crystal & space group & system & functional & mean atomic volume [Å³ per atom] & expt. \\
\hline
orthorhombic Cd$_{3}$S$_{2}$Se & #71 & - & r²SCAN & 21.2 & - \\
orthorhombic LaAg$_{2}$Si$_{2}$ & #69 & - & SevenNet-0 (machine-learned potential) & 19.9 & LaAg2Si2 (I4/mmm): volume 19.63 Å³/atom (diffraction) \\
orthorhombic Zr$_{2}$Mo$_{2}$C$_{3}$Si & #44 & - & r²SCAN & 13.2 & - \\
rhombohedral CdZn$_{3}$SeTe$_{3}$ & #160 & at 8 GPa & r²SCAN & 25.4 & - \\
GaSF & R3m & at 8 GPa & HSE06+D3 & 16.6 & - \\
orthorhombic Cd$_{2}$Zn$_{2}$S$_{3}$Se & #35 & +2.4% uniaxial strain along [010] & MACE-MPA-0 (machine-learned potential) & 24.1 & - \\
monoclinic Zr$_{4}$Cu$_{3}$PdAl$_{4}$ & #10 & - & EAM (force field) & 16.9 & - \\
orthorhombic TiRh$_{2}$ & #65 & - & PET-OMat-S (machine-learned potential) & 14.5 & - \\
orthorhombic CdZn$_{5}$O$_{6}$ & #25 & - & PET-OMAD-S (machine-learned potential) & 12.4 & - \\
tetragonal HfRh$_{2}$Co & #123 & - & HSE & 14.8 & - \\
trigonal Sn$_{3}$Ge$_{4}$C & #156 & at 1.5 GPa & r2SCAN+D3(BJ) & 23.2 & - \\
orthorhombic CsRbLi$_{2}$Zn$_{2}$O$_{4}$ & #21 & - & SevenNet-l3i5+D3(BJ) (machine-learned potential) & 14.7 & - \\
KHBr2 & R-3m & - & GGA-PBEsol & 35.9 & - \\
orthorhombic TiAl$_{2}$ & #65 & - & PET-MAD-S 1.6 (machine-learned potential) & 15.7 & volume 16.09 Å³/atom (diffraction) \\
orthorhombic In$_{2}$Al$_{2}$NP$_{3}$ & #38 & -1.5% biaxial strain in the (001) plane & HISS & 19.4 & - \\
tetragonal AgAlSiO$_{4}$ & #82 & - & GGA-PBEsol & 13.3 & - \\